Simulation summary

Q: What does r2SCAN+U give for T-phase bismuth ferrite?
A: The atomic volume is 13.3 A^3/atom.
In the lab, BiFeO3 (R3c) shows a volume of 12.48 Å³/atom (diffraction).

Task: estimate the r²SCAN result for trigonal Y₂O₄ (P31m, No. 157).
Answer: atomic volume 13.0 A^3/atom
In the lab, Y2O4 (P21/c) shows a volume of 17.16 Å³/atom (diffraction).

Task: estimate the r²SCAN result for tetragonal ZrTa₃Re₄ intermetallic (P4/mmm, No. 123).
Answer: atomic volume 16.6 A^3/atom

Q: What does r²SCAN give for orthorhombic tantalum nickel boride TaNiB (Pnma, No. 62)?
A: The atomic volume is 10.8 A^3/atom.

Task: estimate the r²SCAN result for orthorhombic niobium beryllium carbide Nb₃BeC (Cmcm, No. 63).
Answer: atomic volume 13.8 A^3/atom

Task: estimate the r²SCAN result for hexagonal Nb₂Ta₂P₃S (P6̄m2, No. 187).
Answer: atomic volume 15.8 A^3/atom

Task: estimate the r²SCAN result for cubic scandium zinc oxide Sc₃ZnO (Pm3̄m, No. 221).
Answer: atomic volume 16.4 A^3/atom

Task: estimate the r²SCAN result for Mn5FeCo2Ni4 (P4/mmm).
Answer: atomic volume 12.1 A^3/atom

Q: What does r²SCAN give for cubic ordered Ba₀.₇₅Sr₀.₂₅O (Pm3̄m, No. 221)?
A: The atomic volume is 20.4 A^3/atom.

Q: What does r²SCAN give for orthorhombic scandium phosphide Sc₃P (Pnma, No. 62)?
A: The atomic volume is 20.6 A^3/atom.

Task: estimate the GGA-PBEsol result for hexagonal Sc₂Hf₄Al₃ intermetallic (P6₃/mcm, No. 193).
Answer: atomic volume 19.6 A^3/atom

Q: What does r²SCAN give for monoclinic ordered NaMg₁.₂Zn₀.₈AlS₄ (Pc, No. 7)?
A: The atomic volume is 22.2 A^3/atom.

Q: What does r²SCAN give for PdHf3O8 (P1)?
A: The atomic volume is 11.4 A^3/atom.

Task: estimate the r²SCAN result for cubic scandium indium oxide Sc₃InO (Pm3̄m, No. 221).
Answer: atomic volume 17.4 A^3/atom

Task: estimate the r²SCAN result for hexagonal Ta₂TiGeC₂ (P6₃/mmc, No. 194).
Answer: atomic volume 12.8 A^3/atom

Task: estimate the r²SCAN result for orthorhombic Ta₃B₂C (Cmmm, No. 65).
Answer: atomic volume 11.4 A^3/atom